At the DFT (PBEsol) level, UNi2Si2 [P4/nmm] (remark: not the ground state) shows a volume of 14.3 Å³ per atom. When UNi2Si2 (I4/mmm) is measured, the volume is 15.01 Å³/atom (diffraction).
According to optB86b-vdW, W2AlC [P6_3/mmc, hexagonal] has a volume of 13.2 Å³ per atom.
According to SCAN, GaScO3 [R3m, rhombohedral] has a volume of 11.6 Å³ per atom.
According to r2SCAN meta-GGA, Ca2Al3Ga5 [Amm2] has a volume of 20.4 Å³ per atom.
According to MACE-MPA-0 (machine-learned potential), Pt [Fm-3m] has a volume of 15.7 Å³ per atom. Experimentally, it has a volume of 15.09 Å³/atom (diffraction).
At the r2SCAN meta-GGA level, V5ReFe4 [P4/mmm, tetragonal] (remark: doubtful) shows a volume of 13.0 Å³ per atom.
According to PET-OMat-S (machine-learned potential), WPO4F [C2/c, monoclinic] has a volume of 14.3 Å³ per atom.
According to r2SCAN meta-GGA, Ba5Ga5Al [P-6m2, hexagonal] has a volume of 31.7 Å³ per atom.
According to r2SCAN meta-GGA, Mo2S3 (dimolybdenum trisulfide) [P2_1/m, monoclinic] (+0.5% axial strain in the [010] direction) has a volume of 16.7 Å³ per atom. When unstrained Mo2S3 (P21/m) is measured, the volume is 16.48 Å³/atom (diffraction).
According to r2SCAN meta-GGA, Sr2NbN3 [C2/c] (+2% biaxial strain in the (001) plane) has a volume of 18.2 Å³ per atom.
According to EAM (force field), Ag4PtCu3 [C2/m] has a volume of 14.9 Å³ per atom.
At the MACE-MPA-0 (machine-learned potential) level, Sr2Au2Bi [Cmmm] shows a volume of 29.3 Å³ per atom.
According to sX-LDA, Li2RaGeSe4 [I-42m, tetragonal] has a volume of 25.2 Å³ per atom.
At the MS-B86bl level, Pb2FeBiO6 [Fm-3m, cubic] (remark: doubtful) shows a volume of 13.9 Å³ per atom.
According to DFT (PBEsol), Ta2Nb2Ru5Co [C2/m, monoclinic] (remark: doubtful: it relaxed to a cell whose proportions differ from the given one's by over 8%) has a volume of 14.8 Å³ per atom.
According to revTPSS, CsBe4Sb3 [P4/mmm, tetragonal] has a volume of 23.1 Å³ per atom.
According to GFN1-xTB (tight binding), Ag (elemental silver) [Im-3m, cubic] has a volume of 19.0 Å³ per atom. When Ag (Fm-3m) is measured, the volume is 16.87 Å³/atom (diffraction).
At the PET-OMat-S (machine-learned potential) level, ZnScPdNi [F-43m, cubic] shows a volume of 15.1 Å³ per atom.
At the r2SCAN+rVV10 level, Hf5PbSe8 [C2/m, monoclinic] ((100) biaxial strain, ε = -2%) shows a volume of 22.5 Å³ per atom.
At the r2SCAN+rVV10 level, Ti3Mg [Pm-3m, cubic] shows a volume of 17.8 Å³ per atom.
At the DFT (PBEsol) level, Sr3Ca3As4P2 [P-62m] shows a volume of 27.1 Å³ per atom.
According to r2SCAN meta-GGA, NaBe2Zn2P3 [R-3m, rhombohedral] (ordered R-3m structure with 100% unlike-atom pairs) has a volume of 16.6 Å³ per atom.
According to DFT (PBEsol), Cs2NaYbCl6 [Fm-3m] (-2.4% biaxial strain in the (001) plane) has a volume of 28.5 Å³ per atom.
According to r2SCAN meta-GGA, WPd2Pt [I4/mmm, tetragonal] ((001) biaxial strain, ε = +1.5%) has a volume of 15.2 Å³ per atom.
At the PET-MAD-S 1.6 (machine-learned potential) level, HfAl2Ta6C6 [Immm] shows a volume of 12.8 Å³ per atom.
At the r2SCAN+SOC level, BaAg2TlSe4 [I-42m, tetragonal] shows a volume of 27.7 Å³ per atom.
At the r2SCAN+rVV10 level, Sn5SiC4 [R3m, rhombohedral] (at 8 gigapascals) shows a volume of 15.7 Å³ per atom.
At the rVV10 level, CoPtSe4 [C2/m] shows a volume of 20.2 Å³ per atom.
At the DFT (PBEsol) level, TlGeTe3 [P2_1/m, monoclinic] shows a volume of 29.3 Å³ per atom.
At the DFT (PBEsol) level, W2Mo8AlNi [P-1, triclinic] shows a volume of 15.0 Å³ per atom.
At the DFT-LDA level, AuIn2AsS2 [I-4m2, tetragonal] shows a volume of 24.4 Å³ per atom.
According to MACE-MPA-0 (machine-learned potential), Sc2IrAgAl4 [Amm2, orthorhombic] ((010) biaxial strain, ε = -1.5%) has a volume of 17.3 Å³ per atom.